1. indium mononitride: PBE0 cell volume per atom 15.5 Å3/atom [observed: volume 15.39 Å³/atom (diffraction)]
2. Bi₄Te₃S₃ in Pmn2₁: PET-OMAD-S+D3(BJ) (machine-learned potential) cell volume per atom 27.8 Å3/atom
3. ZnGePAs in R3m: DFT-LDA cell volume per atom 20.6 Å3/atom
4. YAlIn₂F₈ in P1̄: r2SCAN+rVV10 cell volume per atom 15.2 Å3/atom
5. SnGe in R3̄m, at 0.5 GPa: DFT (PBEsol) cell volume per atom 28.5 Å3/atom
6. MoSeTe in Pm: r2SCAN+D3(BJ) cell volume per atom 23.4 Å3/atom
7. monoclinic silicon monoarsenide in C2/m, at 3 GPa: DFT-LDA cell volume per atom 19.9 Å3/atom
8. TlScCl2F4 in C2/m: DFT (PBEsol) cell volume per atom 18.3 Å3/atom
9. YPtP in P6̄m2: mBEEF cell volume per atom 18.8 Å3/atom
10. CsNaMoCl₆ in P312: DFT (r2SCAN) cell volume per atom 34.2 Å3/atom
11. Fe3CoPt2 in P4/mmm: MACE-MPA-0 (machine-learned potential) cell volume per atom 13.3 Å3/atom
12. SrPdMnGe₂ in F222: DFT (PBEsol) cell volume per atom 19.0 Å3/atom